crystal & symmetry & method & mean atomic volume [Å3/atom] & measured \\
\hline
Rh$_{4}$Au & I4/m & HSE06 & 14.3 & - \\
Ba$_{4}$BiTe$_{2}$Br & I4/mmm & r2SCAN & 43.8 & - \\
ScSb$_{3}$Se$_{2}$Te$_{4}$ & R3m & vdW-DF-cx & 29.5 & - \\
CaSnO3 & R-3 & MACE-MPA-0 (machine-learned potential) & 13.9 & volume = 13.29 Å³/atom (diffraction) \\